Calculated properties

hybrid DFT (HSE06) gives CdCN2 (R-3m) ([11-20], [0001] shear strain component = +2.4%) a computed lowest direct band-gap energy E_dir of 3.673 eV, an E(ε) − E(0) of 0.341 meV/atom and a τ of 0.334 GPa.
hybrid DFT (HSE06) predicts that monoclinic TaBiBa2O6 ((010) biaxial strain, ε = -3%) has a computed lowest direct band-gap energy E_dir of 3.503 eV, an orientationally averaged effective hole mass (harmonic average) of 0.381 m_e and a half-trace of the in-plane stress tensor (compression negative) of -8.585 GPa. In the lab, TaBiBa2O6 (R-3) shows a band gap of 3.2 eV (film, 40 nm, optical absorption).
hybrid DFT (HSE06) predicts that strontium niobium nitride (Sr2NbN3) (C2/c) has a computed lowest direct band-gap energy E_dir of 3.482 eV.
DD-PBE0 gives beta-acetonitrile (C2H3N) (4 GPa) a computed lowest direct band-gap energy E_dir of 9.757 eV.
DFT (PBEsol) predicts that GaInAl4P4As2 (Cm) has a computed lowest direct band-gap energy E_dir of 1.575 eV.
hybrid DFT (HSE06) predicts that hexagonal MnRb2F6 (antiferromagnetic order between adjacent (0001) planes) has a computed lowest direct band-gap energy E_dir of 5.672 eV and a largest local spin magnetic moment μ_spin of 2.889 Bohr magnetons.
hybrid DFT (HSE06) gives open-framework Si (Si24) a computed lowest direct band-gap energy E_dir of 1.124 eV and an orientationally averaged effective hole mass (harmonic average) of 0.293 m_e. Measurements on it find a smallest direct gap of 1.51 eV (single crystal, optical absorption). Measurements on Si (Fd-3m) find a hole mass of 0.5 m_e (single effective mass).
TASK gives In5Ga3P4As4 (R3m) a computed lowest direct band-gap energy E_dir of 0.866 eV.
M05-2X predicts that lanthanum lead iodide (La2PbI2) (R-3m) (under biaxial strain of +1% in the (001) plane, other dimensions fixed) has a computed lowest direct band-gap energy E_dir of 3.129 eV and a median energy of optical transitions of 6.122 eV.
GW (G₀W₀@r2SCAN) gives zirconium titanium oxide (ZrTiO4) (P-421m) (uniaxially strained by +2% along [001], zero transverse strain) a computed lowest direct band-gap energy E_dir of 3.903 eV. When unstrained ZrTiO4 (alloy, Pbcn) is measured, the band gap is 3.65 eV (diffuse reflectance at room temperature).
DD-PBE0 gives Al2Cd2SiGeO8F2 (C2) a computed lowest direct band-gap energy E_dir of 5.849 eV.
optB86b-vdW predicts that yttrium copper silver selenide (Y2CuAgSe4) (Pm) has a computed lowest direct band-gap energy E_dir of 1.354 eV.
hybrid DFT (HSE06) gives Cd2ZnMg3S4Se2 (P1) a computed lowest direct band-gap energy E_dir of 3.232 eV.
hybrid DFT (HSE06) predicts that pavonite (Bi3AgS5) ((100) biaxial strain, ε = +1.5%) has a computed lowest direct band-gap energy E_dir of 1.131 eV. When unstrained Bi3AgS5 (C2/m) is measured, the band gap is 0.6 eV (polycrystal, 295 K, diffuse reflectance absorption edge).
GW (G₀W₀@HSE06) predicts that Cd4Zn4Se7Te (Pmm2) (+3% shear strain between [001] and [100]) has a computed lowest direct band-gap energy E_dir of 1.759 eV.
hybrid DFT (HSE06) predicts that sodium silver iodide (NaAgI6) (P-1) (under biaxial strain of +1.5% in the (001) plane, other dimensions fixed) has a computed lowest direct band-gap energy E_dir of 0.884 eV, an E(ε) − E(0) of 1.010 meV/atom and a half-trace of the in-plane stress tensor (compression negative) of 0.232 GPa.